{"formula": "Sr2SnO2SeS", "sg": "Cm", "xc": "DFT-PBEsol", "volume [Å³ per atom]": 20}
{"formula": "Cd₂Al₂Se₃Te₂", "sg": "P3̄m1", "xc": "PET-OMAD-S+D3(BJ) (machine-learned potential)", "volume [Å³ per atom]": 26}
{"formula": "CsKCd₂SPo₂", "sg": "Cm", "case": "ε_biax = +2.4% in the (001) plane", "xc": "DFT-PBEsol", "volume [Å³ per atom]": 37}
{"formula": "wurtzite ZnS", "sg": "P63mc", "case": "+2% biaxial strain in the (10-10) plane", "xc": "PBEsol+D3", "volume [Å³ per atom]": 19, "experiment": "unstrained ZnS (P63mc): volume 19.81 Å³/atom (diffraction)"}
{"formula": "CSi₃", "sg": "P6̄m2", "xc": "DFT-PBEsol", "volume [Å³ per atom]": 15}
{"formula": "Sr₂GeTe₅", "sg": "Cm", "xc": "DFT-PBEsol", "volume [Å³ per atom]": 33}
{"formula": "ScZrRhCu", "sg": "F-43m", "case": "+2.25% biaxial strain in the (001) plane", "xc": "PET-OMAD-S (machine-learned potential)", "volume [Å³ per atom]": 17}
{"formula": "silicon(IV) oxide (SiO₂)", "sg": "R32", "case": "pressure: 10 GPa", "xc": "SevenNet-0 (machine-learned potential)", "volume [Å³ per atom]": 14, "experiment": "SiO2 (P3221) at ambient pressure: volume 12.56 Å³/atom (298 K, diffraction)"}
{"formula": "Ag2ZnPbS4", "sg": "I-4", "case": "-0.5% biaxial strain in the (001) plane", "xc": "DFT-PBEsol", "volume [Å³ per atom]": 23}
{"formula": "AlGa₃P₃As", "sg": "R3m", "xc": "r2SCAN+SOC", "volume [Å³ per atom]": 21}
{"formula": "Ba₂CaScSb₂", "sg": "P4̄m2", "xc": "DFT-PBEsol", "volume [Å³ per atom]": 34}
{"formula": "SrRu2SiGe", "sg": "I4mm", "xc": "PET-OMat-S (machine-learned potential)", "volume [Å³ per atom]": 19}